DFT results

According to MACE-MPA-0 (machine-learned potential), tetragonal Ba2 O6 Sn1 Ti1 [P4/mmm, no. 123] ([001] axis strained uniaxially by +2%) has a volume of 14.0 Å³ per atom.

According to WC, fcc gold has a density of states within about 0.2 eV of the Fermi level of 0.275 states/eV per atom, a mean Fermi velocity of 13.83 10⁵ m/s, an elastic constant C12 of 158.8 GPa and an elastic constant C44 of 40.80 GPa. In the lab, Au (Fm-3m) shows a C12 of 158 GPa (fcc, single crystal) and a C44 of 42 GPa (fcc).

At the DFT (PBE) level, Sr2ZrTiO6 [I4/m] (-1.5% biaxial strain in the (110) plane) shows a lattice constant c of 8.034 Å, a density of 5.282 g/cm³, a mean distance to the nearest neighbour of 2.103 Å, a shortest distance from Zr to its first shell of neighbours of 2.068 Å, a longest distance from Zr to its first shell of neighbours of 2.110 Å and a strain normal to the (110) plane of 0.970 %.

At the DFT (PBEsol) level, fluorite-type gold dialuminide shows a volume of 18.1 Å³ per atom. Experiment gives it a volume of 18.00 Å³/atom (diffraction).

At the DFT (r2SCAN) level, cubic LaCoO3 [Pm-3m] shows a density of states within about 0.2 eV of the Fermi level of 0.829 states/eV per atom and a spin polarisation near the Fermi level of -80.90 %.

According to DFT (PBE), BaSrTi2O6 [P4/mmm] (-0.5% uniaxial strain along [001]) has a volume of 12.6 Å³ per atom.

At the PBE+D3(BJ) level, trigonal Br1 Nb1 P1 [P3m1, no. 156] (in the NbAsBr lattice) shows a computed band gap of 0.00 eV.

According to DFT-LDA, tetragonal Cd5 Se1 Te4 [I4/mmm, no. 139] (P = 1 GPa) has a density of states within about 0.2 eV of the Fermi level of 0.432 states/eV per atom.

According to vdW-DF2, tetragonal Ba1 O6 Ru1 Sr1 Ti1 [P4mm, no. 99] has a density of states within about 0.2 eV of the Fermi level of 0.393 states/eV per atom.

At the DFT-LDA level, Co2Ni2Cu [R3m] (+1.5% biaxial strain in the (0001) plane, other dimensions held) shows a density of states within about 0.2 eV of the Fermi level of 1.079 states/eV per atom, a spin polarisation near the Fermi level of -69.08 %, a largest spin moment on one atom of 1.647 μB and an energy relative to the unstrained cell of 7.031 meV/atom.

According to DFT (r2SCAN), a two-dimensional structure of Bi2 S1 Se1 Te1 (biaxial strain ε∥ = -1.5%) has a computed band gap of 1.65 eV.

According to DFT (PBE), HfZrSi2 [P4/mmm] has a density of states within about 0.2 eV of the Fermi level of 0.244 states/eV per atom, a mean Fermi velocity of 3.850 10⁵ m/s, a shear modulus (Hill average) of 46.02 GPa, a Young's modulus (Hill average) of 122.1 GPa, an elastic constant C11 of 178.4 GPa and an elastic constant C12 of 135.8 GPa.

At the DFT (PBE) level, a two-dimensional structure of La2 S1 Se2 shows an ionization energy of 6.79 eV.

According to DFT (PBE), beta-molybdenum digermanide (biaxially strained by +1% in the (001) plane) has a strain normal to the (001) plane of -0.461 %.

According to SevenNet-l3i5 (machine-learned potential), rhombohedral Co3 Pt1 Si4 [R3, no. 146] has a lowest optical phonon at the zone centre (negative if imaginary) of 99.44 cm⁻¹.

At the PET-OMat-S (machine-learned potential) level, rhombohedral Au3 Pd3 Sn2 [R3m, no. 160] shows a volume of 18.1 Å³ per atom.